With r2SCAN+rVV10, we obtain for CdGa2SnAs4 in I-42m a theoretical minimum direct band gap of 0.27 eV and a theoretical E<sub>g</sub> (with SOC) of 0.17 eV.

With r2SCAN meta-GGA, we obtain for AsCuSr in P6<sub>3</sub>/mmc, #194 a theoretical minimum direct band gap of 0.60 eV.

With r2SCAN+rVV10, we obtain for Cl<sub>3</sub>FNp in C2/m, #12 a theoretical minimum direct band gap of 1.21 eV and a theoretical E<sub>g</sub> (with SOC) of 1.10 eV.

With r2SCAN+U, we obtain for O<sub>6</sub>Ta<sub>2</sub>Ti in C2/m, #12 a theoretical minimum direct band gap of 0.28 eV and a theoretical E<sub>g</sub> (with SOC) of 0.14 eV.

Calculations on Ag2BeSnSe4 in I-4 with r2SCAN+rVV10 yield a theoretical minimum direct band gap of 0.87 eV and a theoretical E<sub>g</sub> (with SOC) of 0.83 eV.

Calculations on CuS<sub>3</sub>Ta in P2<sub>1</sub>/m, #11 with r2SCAN+rVV10 yield a theoretical minimum direct band gap of 0.39 eV and a theoretical E<sub>g</sub> (with SOC) of 0.34 eV. Measurements on CuS3Ta (Pnma) find an optical gap of 1.0 eV (roughly, at an unstated temperature, by diffuse reflectance, on a powder) and a band gap of 1.24 eV (photoluminescence).

Calculations on AlGa<sub>3</sub>P<sub>4</sub> in P-43m, #215 with r2SCAN meta-GGA yield a theoretical minimum direct band gap of 1.94 eV.

With r2SCAN+U, we obtain for CoIrO<sub>6</sub>Sr<sub>3</sub> in C2/c, #15 a theoretical minimum direct band gap of 0.45 eV.

With r2SCAN meta-GGA, we obtain for CuAu-ordered AlGaN<sub>2</sub> a theoretical minimum direct band gap of 3.37 eV.

With r2SCAN+rVV10, we obtain for Cl<sub>2</sub>O<sub>2</sub>Pb<sub>2</sub>Sr in C2/m, #12 a theoretical minimum direct band gap of 2.87 eV and a theoretical E<sub>g</sub> (with SOC) of 2.64 eV.

With r2SCAN+rVV10, we obtain for CdSe in P6<sub>3</sub>mc, #186 a theoretical minimum direct band gap of 1.05 eV. Experimentally, CdSe (α, P63mc) has a band gap of 1.74 eV (298 K).

Calculations on Br<sub>6</sub>Na<sub>2</sub>Te in R-3, #148 with r2SCAN+rVV10 yield a theoretical minimum direct band gap of 2.91 eV and a theoretical E<sub>g</sub> (with SOC) of 2.49 eV.

With r2SCAN+rVV10, we obtain for Ga<sub>2</sub>Te<sub>5</sub> in I4/m, #87 a theoretical minimum direct band gap of 1.21 eV and a theoretical E<sub>g</sub> (with SOC) of 1.13 eV. As measured, Ga2Te5 (I4/m) has a smallest direct gap of 1.36 eV (film, optical absorption corrected for scattering).

With r2SCAN+rVV10, we obtain for GaH<sub>8</sub>N<sub>4</sub>Na in P2<sub>1</sub>/c, #14 a theoretical minimum direct band gap of 3.43 eV.

Calculations on Ge3SiO8 in P3221 with r2SCAN meta-GGA yield a theoretical minimum direct band gap of 4.64 eV.

With r2SCAN meta-GGA, we obtain for F<sub>3</sub>Ir in R-3c, #167 a theoretical minimum direct band gap of 1.80 eV and a theoretical E<sub>g</sub> (with SOC) of 1.58 eV.

With r2SCAN meta-GGA, we obtain for BaF<sub>6</sub>Sb in C2/m, #12 a theoretical minimum direct band gap of 0.77 eV and a theoretical E<sub>g</sub> (with SOC) of 0.77 eV.

Calculations on Br<sub>8</sub>Hg<sub>2</sub>NpRb in P-1, #2 with r2SCAN+rVV10 yield a theoretical minimum direct band gap of 0.87 eV and a theoretical E<sub>g</sub> (with SOC) of 0.61 eV.

Calculations on SnGeTe2 in R3m with r2SCAN+rVV10 yield a theoretical minimum direct band gap of 1.12 eV and a theoretical E<sub>g</sub> (with SOC) of 0.00 eV.

With r2SCAN+rVV10, we obtain for AlBrCa<sub>2</sub>O<sub>3</sub> in P4/nmm, #129 a theoretical minimum direct band gap of 5.28 eV.

Calculations on perovskite CuO<sub>3</sub>Se in Pnma, #62 with r2SCAN meta-GGA yield a theoretical minimum direct band gap of 1.35 eV.

With r2SCAN+rVV10, we obtain for C<sub>4</sub>F<sub>9</sub>O<sub>3</sub>RbS in P2<sub>1</sub>/c, #14 a theoretical minimum direct band gap of 6.29 eV.

Calculations on Sn4O(PO4)2 in P21/c with r2SCAN meta-GGA yield a theoretical minimum direct band gap of 3.58 eV and a theoretical E<sub>g</sub> (with SOC) of 3.53 eV.

With r2SCAN+rVV10, we obtain for CsPbPuS<sub>3</sub> in P2<sub>1</sub>/m, #11 a theoretical minimum direct band gap of 0.70 eV and a theoretical E<sub>g</sub> (with SOC) of 0.42 eV.

With r2SCAN+U, we obtain for Cu<sub>3</sub>Fe<sub>4</sub>O<sub>24</sub>V<sub>6</sub> in P1, #1 a theoretical minimum direct band gap of 1.22 eV.

Calculations on BaS<sub>3</sub> in P2<sub>1</sub>2<sub>1</sub>2, #18 with r2SCAN+rVV10 yield a theoretical minimum direct band gap of 1.33 eV. Experiment gives BaS3 (P-421m) an optical gap of 2.6 eV (give or take 0.1, at room temperature, from a Tauc plot of transmittance, on a polycrystalline film).

With r2SCAN+U+rVV10, we obtain for CoMn<sub>2</sub>O<sub>6</sub> in P-31m, #162 a theoretical minimum direct band gap of 1.77 eV.

With r2SCAN meta-GGA, we obtain for H-type La<sub>2</sub>O<sub>7</sub>Si<sub>2</sub> in P-1, #2 a theoretical minimum direct band gap of 5.39 eV.

Calculations on SrVSi2O7 in Cmcm with r2SCAN+U yield a theoretical minimum direct band gap of 2.83 eV.

Calculations on titanite-type CaGe<sub>2</sub>O<sub>5</sub> in C2/c, #15 with r2SCAN meta-GGA yield a theoretical minimum direct band gap of 3.49 eV.

Calculations on BaFe2(P2O7)F2 in Pmmn with r2SCAN+U yield a theoretical minimum direct band gap of 3.49 eV.

With r2SCAN+rVV10, we obtain for tetragonal OPb a theoretical minimum direct band gap of 2.67 eV and a theoretical E<sub>g</sub> (with SOC) of 1.44 eV. As measured, OPb (P4/nmm) has a smallest direct gap of 2.84 eV (300 K, optical absorption) and a band gap of 1.92 eV (α-OPb litharge, tetragonal).